First-principles data

Q: What does GGA-PBEsol give for CsCl-type YZn?
A: The volumetric mass density is 5.871 g cm⁻³, the mean nearest-neighbour (NN) spacing is 3.049 Å, the a-axis length is 3.521 Å and the ⟨d⟩ from the Y site to its 8 NNs is 3.049 Å.
In the lab, it shows a = 3.577 Å.

Task: estimate the GGA-PBEsol result for vacancy-ordered double perovskite cesium chlorostannate (pressure: 6 GPa).
Answer: atomic volume 24.3 Å³ per atom
When Cs2SnCl6 (Fm-3m) at ambient pressure is measured, the volume is 30.97 Å³/atom (diffraction).